C2H12CuN8O8 (C2/c): theory against experiment

Volume. Measurements give 9.35 Å³/atom (293 K, diffraction). Calculations give 8.7 Å³/atom with r2SCAN+rVV10.